crystal	symmetry	case	functional	remark	static dielectric constant	experiment
ZnMg3S2SeTe	No. 6	-	r²SCAN	-	7.6	-
K2GeF2Cl4	No. 139	-	GGA-PBEsol	-	8.7	-
ordered BeSe0.5S0.5	No. 65	-	GGA-PBEsol	-	7.4	-
LaAuSe2	C2/m	-	r²SCAN	-	14.3	-
Mg3BeS2Te2	No. 160	-	GGA-PBEsol	-	8.0	-
Zn3Mg3GeO8	No. 12	-	r²SCAN	-	12.2	-
MgNaAgSnS4	I-4	-	r²SCAN	-	7.2	-
ZrCu4S4	No. 121	-	r²SCAN	-	9.7	-
Sn3PO4F3	R3	-	GGA-PBEsol	-	17.0	-
Ba2SnO4 (barium orthostannate)	No. 70	-	r²SCAN	-	10.5	-
NbRbCl6	No. 148	under 8 GPa	GGA-PBEsol	-	9.7	-
Zn2BeSe3	No. 44	with the lattice vectors of BeZn2S3	BLYP+U	-	8.6	-
ZnCu2SiS3Se	No. 8	-	r²SCAN	-	9.5	-
BaAlGaB2O7	R3	+2.4% uniaxial strain along [11-20]	GGA-PBEsol	-	6.7	-
AlNbO4 (aluminum niobate)	No. 216	-	GGA-PBEsol	-	3.9	AlNbO4 (C2/m): static permittivity 12 (ceramic, at microwave frequency)
SnHgK2Se4	No. 121	under 2 GPa	r²SCAN	-	10.4	-
InAl5P6	C222	-	GGA-PBEsol	-	11.0	-
MgSiAs2 (magnesium silicon arsenide)	No. 33	-	r2SCAN+D3(BJ)	-	10.6	-
Mg2SiO4 (magnesium orthosilicate)	No. 164	[1-100] axis strained uniaxially by +1.2%	GGA-PBEsol	-	8.1	unstrained Mg2SiO4 (forsterite, Pnma): static permittivity 6.2 (298 K)
HfSr2Se4	No. 55	with the lattice vectors of Sr2HfS4	r²SCAN	doubtful	18.8	-
zinc-blende beryllium selenide	No. 216	-	r2SCAN+D4	-	7.4	-
ordered Hg0.25Mg0.75S	No. 115	-	GGA-PBEsol	-	9.1	-
Al2Ga3TlP6	No. 156	-	r²SCAN	doubtful	11.7	-
AgKC2	No. 123	-	r²SCAN	-	5.4	-
CuNa2PS4	No. 82	-	DFT-LDA	-	13.7	-
GaCsSe2	No. 15	under 0.5 GPa	r²SCAN	-	7.8	-
Au2HgGeS2Te2	C2	-	GGA-PBEsol	doubtful	16.6	-
Mg2SnO4 (magnesium orthostannate)	No. 164	-	r²SCAN	-	12.8	Mg2SnO4 (alloy, Fd-3m): static permittivity 7.6 (microwave cavity)
InK2H5	No. 123	-	r²SCAN	-	10.1	-
Sc2S2Te	No. 71	-	GGA-PBEsol	doubtful	22.4	-
ScSbO4	No. 12	-	GGA-PBEsol	-	11.0	-
half-Heusler PdZrGe	-	-	GGA-PBEsol	doubtful	22.6	-